First-principles data

Compound	Space group	observed	Method	Remark	Result
ordered Nb0.5Ta0.5Al3	P4/mmm	-	r2SCAN	doubtful	resistivity at 300 K 26.7 μΩ cm
thortveitite-type indium pyrosilicate	-	volume = 11.89 Å³/atom (300 K, diffraction)	SevenNet-l3i5 (machine-learned potential)	-	volume 12.4 Å³ per atom
Al3 In1 O10 Si2	Pnn2	-	PBEsol	-	formation energy -2.74 eV per atom
ilmenite-type magnesium metastannate	-	-	r2SCAN	-	mean electronic relative permittivity 3.566; long-wavelength refractive index (mean over directions) 1.889; birefringence (extraordinary less ordinary index) -0.089